FeVO3 (R3c), +3% biaxial strain in the (0001) plane by PBEsol (remark: doubtful) → volume 10 Å³ per atom
SnOS (P4/nmm, #129) by LDA → formation energy -0.8 eV/atom
CoNi3Ge4 (Pm, #6), -1% uniaxial strain along [001] by PBEsol → volume 13 Å³ per atom
A15 V3Si, -0.5% biaxial strain in the (111) plane by r2SCAN → lowest q = 0 optical phonon frequency ν_opt (minus sign if imaginary) 95.73 cm⁻¹
K2TeCl6 (Fm-3m, #225) by PBEsol → calculated minimum vertical band gap 2.501 eV
Ba2SnTiO6 (Amm2), -1.5% uniaxial strain along [010] by PBEsol → maximum distance from Ba to its first-shell neighbors 2.983 Å, average lateral strain 0.298 %
MgAl2S4 (Fd-3m) by PET-MAD-S 1.6 (machine-learned potential) → formation energy -1.4 eV/atom
β-MoGe2 (I4/mmm), -0.5% biaxial strain in the (001) plane by PBE (remark: without LO-TO splitting) → maximum zone-center phonon frequency (no LO-TO splitting) 258 cm⁻¹
YHF2 (P4/mmm, #123) by PBE (remark: without LO-TO splitting) → maximum zone-center phonon frequency (no LO-TO splitting) 1346 cm⁻¹
Ge5C (P-62m, #189), -1% biaxial strain in the (0001) plane by PET-MAD-S 1.6 (machine-learned potential) → volume 18 Å³ per atom
AlTiO3 (P3m1, #156) by MS2 → net magnetization 0.2 Bohr magnetons per atom
ordered Ge0.5Si0.5O2 (P2_1, #4), +1.5% shear strain between [001] and [010] by PBE → energy difference ΔE with respect to the unstrained lattice 0.583 meV/atom, shearing stress 0.797 GPa
cubic BaZrO3 (Pm-3m), started as Amm2 by rigid-ion Morse (force field) → volume 15 Å³ per atom; vs expt.: volume = 14.73 Å³/atom (diffraction)
ordered Ta0.5Nb0.5Ga3 (P4/mmm, #123), +3% biaxial strain in the (001) plane, other dimensions held by PBEsol → DOS within ~0.2 eV of E_F 0.196 states/eV per atom, energy difference ΔE with respect to the unstrained lattice 28.90 meV/atom, average of the two in-plane principal stresses (tension taken as positive) 9.307 GPa
CuInTe2 (P3m1, #156) by PET-MAD-S 1.6 (machine-learned potential) → compression modulus 45 GPa; vs expt.: CuInTe2 (I-42d): bulk modulus = 45.4 GPa
Ag5CuSn2 (Pmm2, #25) by PBEsol → DOS within ~0.2 eV of E_F 0.270 states/eV per atom
CoCl2, sheet by PET-OMat-S (machine-learned potential) → formation energy -0.8 eV/atom
SnGe3TeSe3 (Pm, #6), +2.4% biaxial strain in the (001) plane by rVV10 → maximum distance from Te to its first-shell neighbors 2.855 Å
TiWAl (P-6m2, #187) by PBE → volume 16 Å³ per atom
Cu2ScGaO4 (P-3m1, #164) by AM05+U → volume 12 Å³ per atom
NaAgSn (P6_3/mmc, #194) by PBE → DOS within ~0.2 eV of E_F 0.391 states/eV per atom
ordered Hf0.5Ti0.5S2 (P3m1, #156) by r²SCAN+D3(BJ) → CBM effective mass 1.01 m_0
ZrTi2N3 (Cmmm) by PET-OMat-S (machine-learned potential) → formation energy -1.7 eV/atom
MnCoSn2 (Fm-3m) by PBEsol (remark: not the ground state) → net magnetization 0.7 Bohr magnetons per atom
HfGe2NbO8 (Pmm2) by PBE (remark: doubtful: it includes the strain energy of another functional's geometry) → formation energy -2.1 eV/atom
TiW (Cmmm, #65) by PBE (remark: without LO-TO splitting) → maximum zone-center phonon frequency (no LO-TO splitting) 230 cm⁻¹
GaAlAsSb (P3m1) by LAK (remark: doubtful: the gap is so narrow that the bands may be crossed or inverted) → calculated band gap 0.1 eV
Mg2VP2O9 (I4cm, #108) by PBE+U → length of lattice vector a 9.021 Å, lattice parameter c 9.182 Å
La2Sb (I4/mmm, #139), +1.6% biaxial strain in the (001) plane, other dimensions held by PBEsol → average nearest-neighbour interatomic distance 3.304 Å, shortest bond length from Sb to its first coordination sphere 3.313 Å, maximum distance from Sb to its first-shell neighbors 3.395 Å
KLaHfTiO6 (F-43m, #216), at 8 GPa by r2SCAN → volume 12 Å³ per atom
antifluorite Mg2Sn (Fm-3m) by PBE → compression modulus 41 GPa; vs expt.: bulk modulus = 41 GPa
rhombohedral MoS2, +2.4% uniaxial strain along [11-20], other dimensions held by non-SCC DFTB+LJ (tight binding) (remark: doubtful) → CBM effective mass 0.84 m_0; vs expt.: MoS2 (P63/mmc): electron mass = 0.85 m_e (approximate, electron-doped surface layer, density of order 1e13 cm-2, ARPES)